Simulation summary

crystal & space group & system & method & remark & result & measured \\
\hline
Mn$_2$Ni$_3$Sb & No. 164 & - & PBE & - & unit cell dimension a 4.212 Å; lattice constant c 10.47 Å & - \\
Pb$_6$Hg$_2$S$_3$Se$_5$ & No. 6 & - & r²SCAN & - & orientationally averaged effective hole mass (harmonic average) 0.300 m0 & - \\
double perovskite Ba2MgWO6 & Fm-3m & - & SCAN & - & average volume per atom 13.3 A^3/atom & volume 13.32 Å³/atom (diffraction) \\
sodium hydrogen sulfide & No. 11 & [001], [010] shear strain component = +1.8% & PET-MAD-S 1.6+D3(BJ) (machine-learned potential) & - & strain energy 0.189 meV atom⁻¹; shear stress component 0.173 GPa & - \\
Sc$_2$YInO$_6$ & No. 146 & +1.5% isotropic strain within the (0001) plane & r²SCAN & - & strain energy 5.726 meV atom⁻¹; ⟨σ$_∥$⟩ (tension positive) 5.047 GPa & - \\
rhombohedral tungsten disulfide & - & P = 1.5 GPa & PBE+D3(BJ) & - & average volume per atom 16.9 A^3/atom & WS2 (R3m) at ambient pressure: volume 17.74 Å³/atom (diffraction) \\
Ga2AlAs3 & P3m1 & - & GW (G₀W₀@PBE) & - & calculated minimum vertical band gap 1.198 eV & - \\
ordered MoS$_{0.25}$Se$_{1.75}$ & No. 8 & +0.8% axial strain in the [010] direction & PBE+D3(BJ) & - & d$_{max}$ from S to its first coordination shell 2.414 Å; average lateral strain -0.151 % & - \\
iron(II) oxide & No. 131 & - & PBE & not the ground state & density 5.759 g/cm³; mean NN distance 1.923 Å; unit cell dimension a 2.807 Å; lattice constant c 5.258 Å; Fe-site bond length averaged over the 4 nearest neighbours 1.923 Å & FeO (cubic, Fm-3m): density 6 g/cm³ (298 K) \\
Ru6CoNiSi4 & Pm & - & PBE & - & DOS within ~0.4 eV of E$_F$ 0.894 states/eV per atom & - \\
MgZnO2 & P3m1 & - & PET-OMat-S (machine-learned potential) & - & average volume per atom 12.3 A^3/atom & - \\
AuSbPF & P3m1 & - & PBE+D3(BJ) & - & calculated VBM–CBM gap 0.00 eV & - \\